Computed values

Calculations on Sr3Ni2Sn4 (C2/m) with r2SCAN yield a ratio of absorption cross-section to particle volume for a small sphere suspended in water at wavelengths of 400 to 700 nm of 18 μm²/μm³ and a ratio of absorption cross-section to particle volume for a small sphere suspended in water at wavelengths of 700 to 1350 nm of 7.1 μm²/μm³.
Calculations on Cs2SbH (#62) with r2SCAN+rVV10 yield a mean Cs Bader volume of 44.9 Å³, a mean Sb Bader volume of 63.8 Å³ and a mean H Bader volume of 12.5 Å³.
Calculations on Nb3C2 (#70) with r2SCAN yield a shortest Nb–C bond length of 2.16 Å.
With r2SCAN+rVV10, we obtain for BaSnSe2F (#129) a perceptual lightness L* of 61, a CIELAB a* of 1, a CIE b* of -1 and a chroma (C*ab) of 1.
Calculations on NaLuCu2P2 (P-3m1) with r2SCAN yield a V/N of 17.4 Å³ per atom.
With r2SCAN, we obtain for Ba7Ag4Au (#8) a 5p orbital population per Ba atom (occupied states) of 6.0, a mean energy of the filled barium 5p states measured from the Fermi level of -14.58 eV, a 4d orbital population per Ag atom (occupied states) of 9.9, a mean energy of the filled silver 4d states measured from the Fermi level of -5.02 eV, a 5d orbital population per Au atom (occupied states) of 9.8 and a mean energy of the filled gold 5d states measured from the Fermi level of -4.84 eV.
With r2SCAN, we obtain for Ba5Al5Sb (#187) a ratio of absorption cross-section to particle volume for a small sphere suspended in water at wavelengths of 400 to 700 nm of 16 μm²/μm³ and a ratio of absorption cross-section to particle volume for a small sphere suspended in water at wavelengths of 700 to 1350 nm of 4.5 μm²/μm³.
With r2SCAN, we obtain for Ba2Zn3In5 (#72) a 5p orbital population per Ba atom (occupied states) of 6.0, a mean energy of the filled barium 5p states measured from the Fermi level of -13.70 eV, a 3d orbital population per Zn atom (occupied states) of 10, a mean energy of the filled zinc 3d states measured from the Fermi level of -7.37 eV, a 5s orbital population per In atom (occupied states) of 1.4 and a mean energy of the filled indium 5s states measured from the Fermi level of -5.39 eV.
Calculations on C8H7BrN2 (#14) with r2SCAN+rVV10 yield a ΔHf of 0.00 eV per atom.
Calculations on BaSrIn4 (#187) with r2SCAN yield a perceptual lightness L* of 84, a CIELAB a* of 0.00, a CIE b* of 4 and a chroma (C*ab) of 4.
Calculations on Fr2RbVF6 (R-3m) with r2SCAN+U yield a V/N of 20.2 Å³ per atom.
Calculations on SrAg2Te2 (#15) with HSE06 yield a calculated Eg of 1.74 eV.
With r2SCAN, we obtain for Si (#55) a V/N of 20.9 Å³ per atom. When Si (Fd-3m) is measured, the volume is 20.02 Å³/atom (298 K, diffraction).
Calculations on CaAg2InF8 (#10) with r2SCAN yield a 4d orbital population per Ag atom (occupied states) of 9.6, a mean energy of the filled silver 4d states measured from the Fermi level of -1.66 eV, a 5s orbital population per In atom (occupied states) of 0.5, a mean energy of the filled indium 5s states measured from the Fermi level of -6.43 eV, a 5p orbital population per In atom (occupied states) of 0.5 and a mean energy of the filled indium 5p states measured from the Fermi level of -4.91 eV.
With r2SCAN, we obtain for V10Ge6N (P-31m) a normalized volume derivative of the magnetic moment, (V/M)(dM/dV) of 8.04 and a bulk modulus under hydrostatic loading of 121 GPa.
With r2SCAN, we obtain for Ir6CuGa5 (#65) a V/N of 13.6 Å³ per atom.
Calculations on SrMgRuGa2 (#123) with r2SCAN yield an unscreened plasma energy of the conduction electrons of 3.03 eV, a lowest principal unscreened plasma frequency of 2.97 eV, a lowest plasmon energy of 0.78 eV, an interband transition threshold of 0.63 eV, an optical transparency window width ΔE above the plasmon of 0.00 eV and a fraction of incident sunlight absorbed by an opaque specimen of 62 %.
Calculations on Pr2Cu2Cd (#12) with r2SCAN yield a ratio of absorption cross-section to particle volume for a small sphere suspended in water at wavelengths of 400 to 700 nm of 24 μm²/μm³ and a ratio of absorption cross-section to particle volume for a small sphere suspended in water at wavelengths of 700 to 1350 nm of 5.2 μm²/μm³.
Calculations on Sr2Ni2Zn (R-3m) with r2SCAN+rVV10 yield a DOS at EF of 0.73 per eV per atom.
Calculations on YPt10Bi (#47) with r2SCAN yield a calculated E_gap with SO coupling of 0.00 eV.
With r2SCAN, we obtain for ScCoAl2 (#62) a 3d orbital population per Sc atom (occupied states) of 1.9, a mean energy of the filled scandium 3d states measured from the Fermi level of -2.04 eV, a 3d orbital population per Co atom (occupied states) of 8.1, a mean energy of the filled cobalt 3d states measured from the Fermi level of -1.74 eV, a 3p orbital population per Al atom (occupied states) of 2.4 and a mean energy of the filled aluminum 3p states measured from the Fermi level of -3.23 eV.
Calculations on Sc3TaO7 (Cmcm) with r2SCAN yield an elastic constant C11 of 282 GPa, an elastic constant C12 of 98.9 GPa, an elastic constant C13 of 148 GPa, an elastic constant C22 of 363 GPa, an elastic constant C23 of 111 GPa and an elastic constant C33 of 333 GPa.
With r2SCAN, we obtain for Au2In3 (#194) a Fermi-level DOS including spin-orbit effects of 0.35 per eV per atom.
Calculations on BaMo6Te3S3 (#174) with r2SCAN+rVV10 yield a 5d-projected local density of states at the Fermi level per eV per barium atom of 0.010, a 4d-projected local density of states at the Fermi level per eV per molybdenum atom of 0.021, a 5s-projected local density of states at the Fermi level per eV per tellurium atom of 0.00, a 5p-projected local density of states at the Fermi level per eV per tellurium atom of 0.004 and a 3p-projected local density of states at the Fermi level per eV per sulfur atom of 0.003.